Simulation summary

At the optB88-vdW level, cubic CaInLiSc [F4̄3m, cubic] (on the lattice of CaMgScIn) shows a minimum optical phonon frequency ω_min at the Γ point (imaginary modes negative) of 124.7 cm-1.

At the r²SCAN level, cubic Laves phase Cr₂Nb shows a minimum optical phonon frequency ω_min at the Γ point (imaginary modes negative) of 197.3 cm-1.

According to PET-OMat-S (machine-learned potential), tetragonal Au₂Ti [I4/mmm, tetragonal] has a minimum optical phonon frequency ω_min at the Γ point (imaginary modes negative) of 109.2 cm-1.

At the GGA-PBEsol level, hexagonal Al₅C₃N [P6₃mc, hexagonal] (+2% biaxial strain in the (0001) plane) shows a minimum optical phonon frequency ω_min at the Γ point (imaginary modes negative) of 80.69 cm-1, a mean high-frequency relative permittivity of 7.427 and a long-wavelength refractive index n∞ averaged over polarisation directions of 2.725.

At the HSE level, tetragonal AlPd₄Zn₃ [I4/mmm, tetragonal] shows a minimum optical phonon frequency ω_min at the Γ point (imaginary modes negative) of 87.76 cm-1.

According to r²SCAN, tetragonal Al₂S₈Zn₅ [I4̄m2, tetragonal] has a minimum optical phonon frequency ω_min at the Γ point (imaginary modes negative) of 66.72 cm-1, a mean κ_lat (T = 300 K) of 11.35 W/(m·K), a lattice thermal conductivity perpendicular to the c axis at 300 K of 10.98 W/(m·K), a c-axis lattice thermal conductivity at 300 K of 12.08 W/(m·K) and an orientation-averaged phonon thermal conductivity at 300 K for isotopically pure material of 11.78 W/(m·K).

At the HSE03 level, tetragonal CoSc₂ [I4/mcm, tetragonal] shows a minimum optical phonon frequency ω_min at the Γ point (imaginary modes negative) of 122.8 cm-1.

At the r2SCAN+D3(BJ) level, monoclinic antimony(III) sulfide (Sb₂S₃) [P2₁/c, monoclinic] shows a minimum optical phonon frequency ω_min at the Γ point (imaginary modes negative) of 28.56 cm-1.

According to HSE06+D3(BJ), trigonal Pt₂Se₆Sn [P3̄m1, trigonal] has a minimum optical phonon frequency ω_min at the Γ point (imaginary modes negative) of 30.25 cm-1.

According to r²SCAN, orthorhombic manganese dioxide (MnO₂) [Pnnm, orthorhombic] (at 4.5 GPa) has a minimum optical phonon frequency ω_min at the Γ point (imaginary modes negative) of 145.2 cm-1.

At the LDA level, CdZn3Se4 [P-4m2] (+1.5% biaxial strain in the (110) plane) shows a minimum optical phonon frequency ω_min at the Γ point (imaginary modes negative) of 42.90 cm-1.

At the LDA level, stannite Cu2ZnGeS4 [I-42m] shows a minimum optical phonon frequency ω_min at the Γ point (imaginary modes negative) of 84.01 cm-1.

According to SevenNet-0+D3(BJ) (machine-learned potential), rhombohedral S₄TeZn₅ [R3m, rhombohedral] (at 3 GPa) has a minimum optical phonon frequency ω_min at the Γ point (imaginary modes negative) of 22.19 cm-1.

According to r2SCAN+rVV10, monoclinic PbS₂Sn [Pm, monoclinic] (remark: doubtful: the cells may differ in a second way, such as a distortion that only some of them made, so their differences needn't come from the stated change) has a minimum optical phonon frequency ω_min at the Γ point (imaginary modes negative) of 33.34 cm-1, a mean κ_lat (T = 300 K) of 1.324 W/(m·K) and an orientation-averaged phonon thermal conductivity at 300 K for isotopically pure material of 1.331 W/(m·K). When PbS2Sn (alloy, Pnma) is measured, the thermal conductivity is 0.4 W/(m K) (95% dense, 295 K, laser flash).

According to GGA-PBEsol, Ca3SnF2 [Cmcm] (+0.8% biaxial strain in the (001) plane) has a minimum optical phonon frequency ω_min at the Γ point (imaginary modes negative) of 50.21 cm-1.

According to r²SCAN, Zn3Hg2Te5 [R3m] has a minimum optical phonon frequency ω_min at the Γ point (imaginary modes negative) of 18.67 cm-1.

At the GGA-PBEsol level, tetragonal CaN₂SrZn [I4mm, tetragonal] shows a minimum optical phonon frequency ω_min at the Γ point (imaginary modes negative) of 120.9 cm-1.

According to GGA-PBEsol, tetragonal HfO₆ScTa [P4₂nm, tetragonal] has a minimum optical phonon frequency ω_min at the Γ point (imaginary modes negative) of 61.20 cm-1, a mean high-frequency relative permittivity of 5.138, a long-wavelength refractive index n∞ averaged over polarisation directions of 2.267 and a birefringence Δn (ne − no) of 0.129.

At the r²SCAN level, monoclinic KSbSe₂ [C2/c, monoclinic] shows a minimum optical phonon frequency ω_min at the Γ point (imaginary modes negative) of 40.57 cm-1, a mean κ_lat (T = 300 K) of 0.932 W/(m·K) and an orientation-averaged phonon thermal conductivity at 300 K for isotopically pure material of 0.937 W/(m·K).

According to HSE, trigonal AsGa₃N₃Sb [P3m1, trigonal] has a minimum optical phonon frequency ω_min at the Γ point (imaginary modes negative) of 44.54 cm-1.

According to SevenNet-l3i5 (machine-learned potential), rhombohedral Sb₃Se₂ [R3̄m, rhombohedral] has a minimum optical phonon frequency ω_min at the Γ point (imaginary modes negative) of -33.78 cm-1.

According to r²SCAN, tetragonal AuCuY₁₀ [I4/mmm, tetragonal] has a minimum optical phonon frequency ω_min at the Γ point (imaginary modes negative) of 42.57 cm-1.

According to PET-OMat-S (machine-learned potential), tetragonal AgCuInSe₄Tl [I4̄, tetragonal] has a minimum optical phonon frequency ω_min at the Γ point (imaginary modes negative) of 38.41 cm-1.

At the SevenNet-l3i5 (machine-learned potential) level, MoNi2 [Cmcm] shows a minimum optical phonon frequency ω_min at the Γ point (imaginary modes negative) of 105.7 cm-1.